When Au<sub>2</sub>Pt (C2/m) is calculated with HSEsol, the calculated E<sub>gap</sub> is 0.0 eV.

We ran MACE-MPA-0 (machine-learned potential) on AgNi4Zn5 (P4/mmm) (remark: without LO-TO splitting) and found that its highest optical phonon frequency at Γ is 221 cm-1.

When TaVCN (P31m) is calculated with HSEsol, the calculated E<sub>gap</sub> is 0.0 eV.

We ran HISS on Mo<sub>4</sub>W<sub>3</sub>Nb<sub>2</sub> (P-3m1) (under biaxial strain of -1% in the (0001) plane) and found that its calculated E<sub>gap</sub> is 0.0 eV.

We ran r²SCAN on InAu<sub>3</sub>Sc<sub>4</sub> (R-3m) (under 3 GPa pressure) (remark: without LO-TO splitting) and found that its highest optical phonon frequency at Γ is 230 cm-1.

When BiIn<sub>2</sub>LaTe<sub>4</sub> (P2/m) (under biaxial strain of +1.2% in the (001) plane) is calculated with BEEF-vdW, the strain energy per atom is 1.349 meV per atom and the mean biaxial stress (tension positive) is 0.481 GPa.

When Ag3AuTeSe (R3) (-1.6% biaxial strain in the (0001) plane) is calculated with r²SCAN, the atomic volume is 23 Å³/atom.

When La4ZnIn (P4/mmm) is calculated with optB88-vdW, the N(E) within ~0.2 eV of E<sub>F</sub> is 1.437 states/eV per atom.

We ran GGA-PBEsol on CsGaS2-mC16 (C2/c) and found that its static dielectric constant is 9.

We ran GGA-PBEsol on GeSi2 (Imma) and found that its longest Si bond length in the first coordination shell is 2.399 angstrom.

When ScSbO<sub>4</sub> (P2<sub>1</sub>/c) is calculated with DSH, the calculated E<sub>gap</sub> is 5.3 eV.

When ScNb2Si2 (P4/mbm) is calculated with PET-MAD-S 1.6 (machine-learned potential), the bulk elastic modulus is 144 GPa.

When YLiCl<sub>4</sub> (C2/m) is calculated with r2SCAN+D3(BJ), the atomic volume is 25 Å³/atom.

When C54 NbSi<sub>2</sub> is calculated with HSE, the N(E) within ~0.2 eV of E<sub>F</sub> is 0.202 states/eV per atom.

When CaZnAsCl (R-3m) is calculated with HSE06+D3(BJ), the calculated smallest direct gap is 1.883 eV and the hole effective mass (harmonic mean over directions) is 0.328 m0.

When Ca<sub>2</sub>TeCl<sub>2</sub> (P-3m1) is calculated with GGA-PBEsol, the atomic volume is 27 Å³/atom.

When GeSi<sub>3</sub> (P3m1) (under biaxial strain of -1.2% in the (0001) plane) is calculated with r²SCAN, the atomic volume is 20 Å³/atom.

When delafossite CuInO<sub>2</sub> is calculated with r²SCAN, the orientation-averaged phonon thermal conductivity at 300 K is 30.62 W/m·K, the κ<sub>lat</sub> ⊥ c at 300 K is 26.63 W/m·K, the lattice thermal conductivity κ<sub>L</sub> along c at 300 K is 38.61 W/m·K and the average lattice thermal conductivity of the isotopically pure crystal at 300 K is 31.38 W/m·K.

We ran PET-OMat-S (machine-learned potential) on CdAg<sub>2</sub>SiSSe<sub>3</sub> (Cm) (remark: without LO-TO splitting) and found that its highest optical phonon frequency at Γ is 446 cm-1.

We ran r²SCAN on ScGdO<sub>2</sub> (R-3m) and found that its total magnetic moment per atom is 1.7 μ_B/atom.

We ran PET-MAD-S 1.6 (machine-learned potential) on AgHg2Ga (R3m) (remark: without LO-TO splitting) and found that its highest optical phonon frequency at Γ is 142 cm-1.

We ran GGA-PBEsol on Al2NP (R3m) and found that its softest optical mode frequency at q = 0 (negative if unstable) is 72.63 cm-1.

When In4Al3Sb6As (R3m) is calculated with PET-OMAD-S (machine-learned potential), the Voigt–Reuss–Hill shear modulus is 22.30 GPa, the Young's modulus (Voigt–Reuss–Hill average) is 57.69 GPa, the C<sub>11</sub> is 78.74 GPa, the C<sub>12</sub> is 30.05 GPa, the C<sub>13</sub> is 28.57 GPa and the C<sub>33</sub> is 87.51 GPa.

We ran GGA-PBEsol on TiMoSiC<sub>3</sub> (P3m1) and found that its atomic volume is 12 Å³/atom.

We ran LDA on cubic double perovskite WMgBa<sub>2</sub>O<sub>6</sub> and found that its atomic volume is 13 Å³/atom. Experimentally, it has a volume of 13.32 Å³/atom (diffraction).

When Al<sub>2</sub>Ga<sub>2</sub>Cd<sub>3</sub>ZnCa<sub>2</sub> (C2) (strained +2.25% in shear between [001] and [010]) is calculated with r²SCAN, the N(E) within ~0.2 eV of E<sub>F</sub> is 0.315 states/eV per atom, the strain energy per atom is 0.957 meV per atom and the shear stress component is 0.691 GPa.

We ran r²SCAN on wurtzite BeO (P63mc) (+2.4% uniaxial strain along [1-100]) and found that its lattice parameter a is 2.740 angstrom, its c is 4.361 angstrom, its volumetric mass density is 2.974 g/cm³, its average nearest-neighbor distance is 1.651 angstrom, its minimum first-shell distance around O is 1.651 angstrom and its longest O bond length in the first coordination shell is 1.669 angstrom. In experiments on unstrained BeO (P63mc), the density is 3.025 g/cm³ (given as relative density). In experiments on unstrained BeO (hexagonal, P63mc), a = 2.7, c = 4.384 Å.

When InGa<sub>2</sub>Sc<sub>2</sub>N<sub>5</sub> (Immm) is calculated with GGA-PBEsol, the calculated E<sub>gap</sub> is 1.2 eV.

We ran GGA-PBEsol on Ti<sub>5</sub>Si (Cmmm) (remark: doubtful: it relaxed to a cell whose proportions differ from the given one's by over 8%) and found that its calculated E<sub>gap</sub> is 0.0 eV.

We ran GGA-PBEsol on monoclinic ordered GeS0.2Se0.2Te0.6 (Cm, No. 8) (-1% isotropic strain within the (001) plane) and found that its softest optical mode frequency at q = 0 (negative if unstable) is 44.90 cm-1.

We ran HISS on CuLuOTe (P4/nmm) and found that its calculated smallest direct gap is 2.921 eV, its hole effective mass (harmonic mean over directions) is 0.406 m0, its Voigt–Reuss–Hill shear modulus is 37.27 GPa, its Young's modulus (Voigt–Reuss–Hill average) is 97.36 GPa, its C<sub>11</sub> is 177.0 GPa and its C<sub>12</sub> is 43.45 GPa.

We ran rVV10 on TaSrP<sub>2</sub>O<sub>8</sub> (C2/m) (remark: doubtful: it includes the strain energy of another functional's geometry) and found that its ΔE<sub>f</sub> is -2.7 eV per atom.